PBE predicts that TiTaAlC (space group P-3m1) (P-3m1 order with 17% unlike pairs) has a calculated band gap Eg of 0.0 eV. HSE06@PBE gives SnSi3 (space group P3) (on the lattice of GeSi3) a calculated band gap Eg of 0.6 eV. HSE06@PBE gives InGa3Al2Sb6 (space group Cm) (-0.8% uniaxial strain along [010]) a calculated band gap Eg of 0.8 eV. HSEsol predicts that orthorhombic SnHfO4 (tin hafnium oxide) (space group Pnc2) has a calculated band gap Eg of 4.7 eV. GW (G0W0@PBEsol) predicts that Al4Te2SeS (space group P3m1) has a calculated band gap Eg of 1.5 eV. PBE0@PBE gives ZrSn3S8 (space group R-3m) (+3% biaxial strain in the (0001) plane) a calculated band gap Eg of 2.1 eV. HSE06@PBE predicts that monoclinic ordered Hf0.5Zr0.5O2 (space group P21) has a calculated band gap Eg of 5.6 eV. LDA predicts that monoclinic ZrPtSe4 (zirconium platinum selenide) (space group P2/m) (under uniaxial strain of +3% in the [100] direction, other dimensions fixed) has a calculated band gap Eg of 0.0 eV. HSE06@PBE predicts that SiGe5N8 (space group Pm) (+3% biaxial strain in the (001) plane) has a calculated band gap Eg of 3.5 eV. PBE+D3(BJ) predicts that orthorhombic ordered W0.75Mo0.25Se2 (space group Pmm2) (biaxially strained by -1.5% in the (010) plane) has a calculated band gap Eg of 0.8 eV. rev-vdW-DF2 gives cubic Hf-Os compound HfOs (space group Pm-3m) (biaxially strained by +1% in the (111) plane) a calculated band gap Eg of 0.0 eV. As measured, Al0.5Ga1.5O3 (alloy, monoclinic beta, C2/m) has a band gap of 5.15 eV (film, XPS energy loss onset). GW (G0W0@PBE) predicts that rhombohedral ordered Al0.5Ga1.5O3 (space group R3) (biaxially strained by +3% in the (0001) plane) has a calculated band gap Eg of 4.1 eV. HSEsol gives Nb2S5 (space group Cmmm) a calculated band gap Eg of 0.0 eV. PBEsol predicts that Sc2InGaSe6 (space group R3) (-1% biaxial strain in the (0001) plane) has a calculated band gap Eg of 0.3 eV. PBE predicts that tetragonal ordered Li0.5Na0.5InSe2 (space group I-4) has a calculated band gap Eg of 1.6 eV. rSCAN predicts that hexagonal yttrium trichloride (YCl3) (space group P63/m) has a calculated band gap Eg of 4.5 eV. HSE06 gives tetragonal ordered Sn0.5Ge0.5Se0.75Te0.25 (space group P4/mmm) (at a pressure of 2 GPa) a calculated band gap Eg of 0.0 eV. Measurements on unstrained MgTe (β, wurtzite, P63mc) find a band gap of 3.49 eV (direct). GW (G0W0@PBE) gives wurtzite magnesium telluride (biaxially strained by +2% in the (0001) plane) a calculated band gap Eg of 3.3 eV. In experiments on Mg0.25Zn0.75S (alloy, P63mc), the band gap is 3.95 eV (film, 300 K, optical transmission). LDA predicts that trigonal ordered Mg0.25Zn0.75S (space group P3m1) has a calculated band gap Eg of 2.1 eV. HSE06@PBE predicts that a sheet of InGaSe2 has a calculated band gap Eg of 2.4 eV. LAK predicts that monoclinic CuSbS2O8 (space group Pm) has a calculated band gap Eg of 0.3 eV. rSCAN predicts that matlockite-type BaFCl (space group P4/nmm) has a calculated band gap Eg of 6.0 eV. PBE gives cubic CsTlBr3 (cesium thallium bromide) (space group Pm-3m) (uniaxial strain ∥ [110]: +3%) a calculated band gap Eg of 0.0 eV. PBE gives monoclinic Ni4Cd3Ge3 (nickel cadmium germanide) (space group P2/m) a calculated band gap Eg of 0.0 eV.